Simulation summary

half-Heusler LaPdBi; r2SCANh; formation enthalpy: -1.20 eV/atom
O6 Sn1 Ti2 (space group Pbcn), (110) slab; r2SCAN+U+rVV10; surface formation energy: 1.53 J m-2
Mn6Co5Ga (space group Cmmm); r²SCAN; crystallographic density Dx: 7.82 g/cm^3; E_hull (compound itself excluded from the hull): 26 meV atom⁻¹; cohesive energy (E_coh): 4.01 eV/atom; DOS at EF: 0.39 per eV per atom
C2 Tb3 Th1 (space group R-3m); r2SCAN+rVV10; crystallographic density Dx: 8.62 g/cm^3; E_hull (compound itself excluded from the hull): 15 meV atom⁻¹; DOS at EF: 0.58 per eV per atom
pseudobrookite-type magnesium dititanate; r²SCAN; crystallographic density Dx: 3.66 g/cm^3; E_hull (compound itself excluded from the hull): -2 meV atom⁻¹; cohesive energy (E_coh): 6.44 eV/atom; vs experiment: density 3.58 g/cm³
TbMnO3 (space group Pnma); r2SCAN+U; mean atomic volume: 11.4 Å³ per atom; vs experiment: volume 11.49 Å³/atom (diffraction)
ZnIn2Te4 (space group I-4); HSE06+D3; mean atomic volume: 31.9 Å³ per atom
Ga1 Na1 Se4 Zn2 (space group I-42m); r2SCAN+rVV10 (remark: the crystal is unstable); energy released on O2 uptake: 5.32 eV per molecule